{"compound": "Pb2Sn2S3Te", "space_group": "P-1", "method": "r2SCAN", "calculated smallest valence-to-conduction band gap at the same k-point [eV]": 0.198}
{"compound": "(110)-oriented InGaAsSb surface", "space_group": "P2221", "system": "4.3 Å film", "method": "HSE06", "calculated smallest valence-to-conduction band gap at the same k-point [eV]": 1.809}
{"compound": "GeI2 (germanium diiodide)", "space_group": "P-3m1", "system": "2D slab, 4 layers", "method": "HSE06", "calculated smallest valence-to-conduction band gap at the same k-point [eV]": 2.709}
{"compound": "VN (vanadium nitride)", "space_group": "I41md", "method": "HSE06", "calculated smallest valence-to-conduction band gap at the same k-point [eV]": 0.621}
{"compound": "(100)-oriented ordered Mg0.4Cd0.6Te surface", "space_group": "Imm2", "system": "4.6 Å film", "method": "HISS", "calculated smallest valence-to-conduction band gap at the same k-point [eV]": 3.391, "lab value": "Mg0.4Cd0.6Te (alloy, F-43m): band gap 2.35 eV (film, 5 K)"}
{"compound": "(100)-oriented β-NaFeO2-type magnesium tin nitride surface", "system": "5.9 Å film", "method": "HISS", "calculated smallest valence-to-conduction band gap at the same k-point [eV]": 2.087, "lab value": "bulk MgSnN2 (alloy, Fm-3m): band gap 2.3 eV"}
{"compound": "Rb2PdI6 (rubidium hexaiodopalladate)", "space_group": "Fm-3m", "system": "(111)-oriented surface, 19.1 Å film", "method": "r2SCAN", "calculated smallest valence-to-conduction band gap at the same k-point [eV]": 0.246}
{"compound": "ordered Ba0.8Ca0.2Te", "system": "(11-20)-oriented slab, about 10 Å thick ({110} on the underlying cubic axes)", "method": "HSE06", "calculated smallest valence-to-conduction band gap at the same k-point [eV]": 2.408}
{"compound": "MgZn2O3", "system": "(10-10) film, about 10 Å thick ({211} on the underlying cubic axes), with Sn for the outermost Zn", "method": "LDA", "calculated smallest valence-to-conduction band gap at the same k-point [eV]": 1.373}
{"compound": "Rb2TeAt6", "space_group": "I4/m", "system": "(101) surface, 13.5 Å film", "method": "HSE06", "calculated smallest valence-to-conduction band gap at the same k-point [eV]": 1.839}
{"compound": "CaTa2O6 (calcium metatantalate)", "space_group": "C2/m", "method": "HSE06", "calculated smallest valence-to-conduction band gap at the same k-point [eV]": 5.897}
{"compound": "(100)-oriented BaCdBiF surface", "space_group": "P4/nmm", "system": "9.3 Å film", "method": "HISS+SOC", "calculated smallest valence-to-conduction band gap at the same k-point [eV]": 0.797}
{"compound": "Bi5Sb7", "system": "(010)-oriented slab, about 13 Å thick ({11-20} on the underlying hexagonal axes)", "method": "HISS", "calculated smallest valence-to-conduction band gap at the same k-point [eV]": 0.624}
{"compound": "AgGaOS", "space_group": "P21/c", "method": "sX-LDA", "calculated smallest valence-to-conduction band gap at the same k-point [eV]": 1.490}
{"compound": "(11-20)-oriented ordered Rb0.5K2.5P surface", "space_group": "P3m1", "system": "8.5 Å film", "method": "HISS", "calculated smallest valence-to-conduction band gap at the same k-point [eV]": 0.351}
{"compound": "Ti2SnPtSe8", "space_group": "C2/m", "system": "2D slab, 1 layer", "method": "HSE06+D3", "calculated smallest valence-to-conduction band gap at the same k-point [eV]": 0.992}
{"compound": "Pb4SnTe5", "space_group": "I4/mmm", "method": "GAM", "calculated smallest valence-to-conduction band gap at the same k-point [eV]": 0.610, "lab value": "Pb0.8Sn0.2Te (alloy, Fm-3m): band gap 0.21 eV (300 K, p-type, near-surface region, from extrapolation of capacitance curve, electrolyte capacitance-voltage)"}
{"compound": "Mg2TaN3", "space_group": "C2/c", "system": "(110) surface, 9.9 Å film", "method": "r2SCAN", "calculated smallest valence-to-conduction band gap at the same k-point [eV]": 2.391}
{"compound": "(100)-oriented LiBaGaP2 surface", "space_group": "C2/m", "system": "16.2 Å film", "method": "HSE06", "calculated smallest valence-to-conduction band gap at the same k-point [eV]": 1.167}
{"compound": "(010)-oriented Ca2LaTaO6 surface", "space_group": "C2/m", "system": "8.8 Å film", "method": "HISS", "remark": "doubtful: the cells may differ in a second way, such as a distortion that only some of them made, so their differences needn't come from the stated change", "calculated smallest valence-to-conduction band gap at the same k-point [eV]": 4.338}
{"compound": "(11-20)-oriented SrCuAs surface", "space_group": "P-6m2", "system": "4.2 Å film", "method": "HSE06", "calculated smallest valence-to-conduction band gap at the same k-point [eV]": 0.910}
{"compound": "(001)-oriented K2TlCl3 surface", "space_group": "Immm", "system": "13.3 Å film", "method": "HSE06", "calculated smallest valence-to-conduction band gap at the same k-point [eV]": 4.827}
{"compound": "ordered ReS0.5Se1.5", "space_group": "P-1", "method": "HSE06+D3", "calculated smallest valence-to-conduction band gap at the same k-point [eV]": 1.782}
{"compound": "(001)-oriented YWN3 surface", "space_group": "C2/c", "system": "11.6 Å film", "method": "HSEsol", "calculated smallest valence-to-conduction band gap at the same k-point [eV]": 2.594}